Computed values

Calculations on AuAg3Y4Te2 [#44] with r²SCAN yield an average volume per atom of 27 Å^3/atom.
With rev-vdW-DF2, we obtain for AlAgTe2 [#31] an average volume per atom of 32 Å^3/atom. In experiments on AlAgTe2 (I-42d), the volume is 29.31 Å³/atom (diffraction).